1. rhombohedral CrB$_{2}$ in R-3m: r²SCAN cell volume per atom 7.8 Å^3/atom; vs lab value: CrB2 (P6/mmm): volume 7.82 Å³/atom (diffraction)
2. tetragonal Ni$_{3}$FeCa$_{2}$P$_{4}$ in P-4m2: r²SCAN cell volume per atom 14.6 Å^3/atom
3. tetragonal ordered W$_{0.75}$Mo$_{0.25}$ in P4/mmm: r²SCAN shear modulus of elasticity 150 GPa, Young's modulus E 388 GPa, lateral contraction ratio ν 0.29, density 17 g/cm^3, bulk modulus of elasticity 309 GPa, universal elastic anisotropy (A$_{U}$) 0.05
4. Sr2PAt in R-3m: HSE06 calculated smallest valence-to-conduction band separation at the same k-point 2.44 eV, calculated energy gap including spin-orbit interaction 2.23 eV, calculated direct band gap with SOC 2.31 eV
5. monoclinic Pu$_{2}$PaCs$_{2}$Se$_{6}$ in C2/m: r²SCAN+rVV10 avg. Bader vol. (Cs) 39.2 Å³, avg. Bader vol. (Pa) 21.5 Å³, avg. Bader vol. (Pu) 21.9 Å³, avg. Bader vol. (Se) 38.6 Å³
6. C14H12N2O4SZn in P-1: r²SCAN+rVV10 m$_{h}$* along a 3.8 m_0
7. orthorhombic InRhNiLa in Pmma: r²SCAN width of the energy range where the principal components of Re ε differ in sign 0.00 eV, average interband ε₂ between 800 and 2500 nm 36
8. monoclinic Zn$_{4}$Ca$_{3}$Ge$_{2}$ in C2/m: r²SCAN elastic stiffness C11 95.3 GPa, elastic stiffness C12 33.9 GPa, elastic stiffness C13 25.4 GPa, elastic stiffness C22 139 GPa, elastic stiffness C23 28.9 GPa, elastic stiffness C33 106 GPa
9. tetragonal Sn$_{2}$Ga$_{4}$RhLa$_{2}$ in I4/mmm: r²SCAN magnitude of the Ga quadrupole coupling constant 9.28 MHz, highest nuclear quadrupole resonance frequency of gallium 5.16 MHz
10. tetragonal Sn$_{4}$In$_{2}$NiSr$_{2}$ in I4/mmm: r²SCAN Bader partial charge averaged over Sr sites 1.30 e, Bader partial charge averaged over Ni sites -0.42 e, Bader partial charge averaged over In sites -0.11 e, Bader partial charge averaged over Sn sites -0.49 e
11. tetragonal InPd$_{3}$Zr$_{8}$ in P4/mmm: r²SCAN formation enthalpy -0.43 eV/atom
12. tetragonal AlNbHf$_{2}$ in P4/mmm: r²SCAN formation enthalpy -0.22 eV/atom